Computed values

r2SCAN+rVV10 run on Ba9Ca3La4Sb12 (R3) finished: formation energy per atom = -1.35 eV/atom
HSE06 hybrid DFT run on tetragonal AlCuSi2P4 (#82) finished: computed bandgap energy = 1.66 eV
HSE06 hybrid DFT run on cubic BeRb2SiO4 (#216) finished: computed bandgap energy = 6.46 eV
an independent-particle absorption spectrum (r2SCAN, shifted to HSE06's gap) run on orthorhombic TcMg2LiN4 (#62) finished: refractive-index anisotropy at 589 nm = 0.058, refractive index at 589 nm = 2.57, computed optical absorption edge minus bandgap = 0.02 eV
r2SCAN meta-GGA run on Ca2ScAsO6 (P21/c) finished: V/N = 11.2 Å³/atom
r2SCAN meta-GGA run on rhombohedral InSbSe2 (#160) finished: ion-clamped dielectric constant = 19.66, lowest optic-mode frequency ω_opt,min = 48 1/cm, highest Γ-point phonon frequency including LO–TO splitting = 189 1/cm, refractive index for light polarised along the slowest principal axis = 4.52, average Born effective charge of Sb = 5.77 e
r2SCAN meta-GGA run on tetragonal ZrO5C4 (#83) finished: magnetic moment per atom = 0.00 μB per atom
r2SCAN meta-GGA run on cubic BeLiSb (#216) finished: magnetic moment per atom = 0.00 μB per atom
r2SCAN meta-GGA run on tetragonal Pt4HfPa (#107) finished: formation energy per atom = -1.15 eV/atom
r2SCAN+rVV10 with independent particles and HSE06's gap, where absorption reaches 1 per μm run on rhombohedral CsSiI3 (#160) finished: E(α = 1 μm⁻¹) = 0.79 eV
r2SCAN+rVV10 run on CsY4Se5 (R-3m), no spin finished: V/N = 26.7 Å³/atom
r2SCAN meta-GGA run on Sr3In11 (Immm) finished: V/N = 28.4 Å³/atom [measured: volume = 28.10 Å³/atom (170 K, diffraction)]